Compound	Space group	System	Method	Remark	top zone-centre optical mode [cm^-1]	measured
GaSb2BAs4	P3m1	-	r²SCAN	without LO-TO splitting	532	-
KHSe	Ama2, No. 40	-	PET-MAD-S 1.6 (machine-learned potential)	doubtful: it relaxed to a cell whose proportions differ from the given one's by over 8%; without LO-TO splitting	2397	-
LaRu2GeP	I4mm	+1% biaxial strain in the (001) plane	PBEsol	without LO-TO splitting	356	-
infinite-layer CaCuO2	-	uniaxial [100] strain of +1%	PBEsol	without LO-TO splitting	614	CaCuO2 (infinite-layer, P4/mmm): highest zone-centre phonon = 573 cm⁻¹ (film, 300 K, infrared reflectivity)